compound  space group  case  theory  remark  mean atomic volume [Å3/atom]  measured
trigonal Mg1 O3 Zn2  P-3m1  -  WC  -  10  -
Sc2Ti2WAl3  I-4m2  -  DFT-r2SCAN  -  17  -
tetragonal Fe1 Ir5 V4  P4/mmm  -  DFT-PBEsol  -  13  -
monoclinic Cu5 Rh1  C2/m  -  DFT-PBEsol  -  12  -
Cu3NbO4  I-42m  -  MS1  -  12  -
tetragonal Ag2 F8 U1  I4/mmm  -  DFT-r2SCAN  -  16  -
Ag2HgGeSe4  Pmn21  +1% biaxial strain in the (001) plane  DFT-PBEsol  -  26  -
Ge4Se3Te  Pm  -1.6% uniaxial strain along [010]  r2SCAN+rVV10  -  25  -
tetragonal Ga2 Ti3  P4/mbm  -  HSE03  -  16  -
orthorhombic O2 Se1  P212121  P = 1 GPa  PET-OMAD-S+D3(BJ) (machine-learned potential)  -  13  O2 Se1 (P42/mbc) at ambient pressure: volume = 14.65 Å³/atom (173 K, diffraction)
tetragonal Al1 Fe3 Mn2  P4/mmm  -  DFT-PBEsol  -  11  -
orpiment (As2S3)  -  -  MACE-MPA-0+D3(BJ) (machine-learned potential)  doubtful: it relaxed to a cell whose proportions differ from the given one's by over 8%  23  volume = 23.14 Å³/atom (diffraction)